Simulation summary

With DFT (PBEsol), we obtain for Al$_{\mathrm{Si}}$ (site 3 of 3) in Ge$_3$Si$_3$N$_8$ [Pm, No. 6] (substitution level 1/6) (remark: doubtful: the moment doesn't fit the electron count, so bands are partly filled on this k-mesh) a net spin moment of the cell of 0.750 μB and a largest spin moment on one atom of 0.072 μB.

Calculations on a Sc$_2$CuGeN$_4$(11$\bar{2}$0) slab [P$\bar{6}$m2, No. 187] (t$_{film}$ = 6.8 Å) with DFT (PBEsol) yield an electron affinity of 3.78 eV.

Calculations on a FeCoSi$_4$(11$\bar{2}$0) slab [R$\bar{3}$m, No. 166] (t$_{film}$ = 7.6 Å) with DFT (r2SCAN) (remark: doubtful) yield a density of states within about 0.2 eV of the Fermi level of 0.571 states/eV per atom.

With DFT (PBEsol), we obtain for KAgAlF$_5$ [Pmmm, No. 47] (remark: doubtful) a hole mass (harmonic mean over directions) of 4.913 m_e.

Calculations on LaY [P-6m2] with PET-OMat-S (machine-learned potential) yield a volume of 35.2 Å³/atom.

With WC, we obtain for chalcopyrite silver aluminium telluride a hole mass (harmonic mean over directions) of 0.221 m_e.

With DFT (PBE), we obtain for a sheet of SnGe2Sb6Se6Te6 a hole mass (harmonic mean over directions) of 0.572 m_e.

With PBE0@PBE, we obtain for a sodium aurate(100) slab [C2/m, No. 12] (t$_{film}$ = 6.0 Å) an electron affinity of 3.76 eV.

With r2SCAN+D4, we obtain for a CuAu-type NaBi(110) slab (t$_{film}$ = 19.2 Å) a density of states within about 0.2 eV of the Fermi level of 0.430 states/eV per atom.

With DFT (PBEsol), we obtain for neutral v$_{\mathrm{In}}$ (next to 2 P and 2 Sb) in In$_3$P$_2$Sb [I$\bar{4}$m2, No. 119] (supercell of 30 atoms) a mean outward shift of the defect site's first shell of neighbours of -0.427 Å and a largest shift of a host atom of 0.670 Å.

Calculations on GaNb$_4$Se$_8$ [F$\bar{4}$3m, No. 216] with DFT (PBE) yield a density of states within about 0.4 eV of the Fermi level of 0.490 states/eV per atom.

In experiments on Fe (bcc, Im-3m), the mean surface energy is 2.1 J/m². With DFT (PBE), we obtain for the (111) surface of bcc Fe [Im-3m] (4.9 Å film) a surface energy of 2.75 J/m2.

With DFT (PBEsol), we obtain for In$_4$PSb$_2$As [Pm, No. 6] a volume of 30.5 Å³/atom.

With DFT (PBE), we obtain for neutral v$_{\mathrm{Mg}}$ in MgSn$_2$SSe$_2$ [P$\bar{3}$m1, No. 164] (24-atom supercell, elemental reference states) a formation energy of 2.18 eV.

Calculations on an InAlAsSb(11$\bar{2}$0) slab [P3m1, No. 156] (t$_{film}$ = 4.3 Å) with DFT (PBEsol) yield a surface energy of 0.47 J/m2.

Calculations on Ga$_8$Te$_2$SeS$_5$ [P3m1, No. 156] with PET-OMat-S+D3(BJ) (machine-learned potential) yield a shear modulus (Hill average) of 17.99 GPa, a Young's modulus (Hill average) of 45.28 GPa, an elastic constant C11 of 89.19 GPa, an elastic constant C12 of 23.38 GPa, an elastic constant C13 of 11.59 GPa and an elastic constant C33 of 37.84 GPa.

When the (110) surface of ZnS (F-43m) is measured, the electron affinity is 3.8 eV ((110) face, photoemission ionisation energy minus band gap). Calculations on a zincblende zinc(II) sulfide(110) slab [F$\bar{4}$3m, No. 216] (t$_{film}$ = 7.6 Å) with DFT (PBEsol) yield an electron affinity of 3.60 eV.

With DFT (LDA), we obtain for an In$_5$P$_4$As(11$\bar{2}$0) slab [R3m, No. 160] (t$_{film}$ = 4.2 Å) (remark: doubtful: it includes the strain energy of another functional's geometry) a surface energy of 0.61 J/m2.

With DFT (PBEsol), we obtain for Y$_{\mathrm{Sr}}$ in Sr$_2$TiNbO$_6$ [I4/m, No. 87] (with 25% yttrium) a lattice constant a of 5.552 Å, a lattice constant c of 7.908 Å, a mean distance from the doped site to its 12 nearest neighbours of 2.747 Å and a change in volume per atom of -1.247 %.

With DFT (PBEsol), we obtain for the (110) surface of Ti2N2O [Cmc21] (15.4 Å film) an ionization potential of 4.69 eV.

With DFT (PBE), we obtain for neutral N$_{\mathrm{i}}$ in ditungsten boride [I4/mcm, No. 140] (supercell of 24 atoms) a density of states within about 0.4 eV of the Fermi level of 0.515 states/eV per atom.

Calculations on MoAg [P2$_1$/m, No. 11] with DFT (PBEsol) yield a density of states within about 0.4 eV of the Fermi level of 0.562 states/eV per atom.

Calculations on Ga$_3$AlP$_4$ [P$\bar{4}$m2, No. 115] with DFT (PBEsol) yield a computed widest gap near the Fermi level of 1.460 eV and a computed gap between filled and empty levels of 1.460 eV.

Calculations on a sheet of 2H-WSSe [P63mc] (1 layer) with r2SCAN+D3(BJ) yield a cleavage energy of 0.48 J/m2.